DFT results

## post-perovskite MgGeO₃
r²SCAN results
volume: 9 Å³ per atom
expt.: MgGeO3 (C2/c): volume = 10.88 Å³/atom (293 K, diffraction)

## SrGeBr6 (Fm-3m)
HSE06 results
theoretical band gap: 1.3 eV

## tetragonal ordered GaP₀.₇₅Sb₀.₂₅ (I4̄2m)
HSE06 results
formation energy: -0.4 eV per atom

## rhombohedral Al₂CF₂ (R3̄m)
r2SCAN+D3(BJ) results
remark: doubtful
hole mass (harmonic mean over directions): 0.546 m_e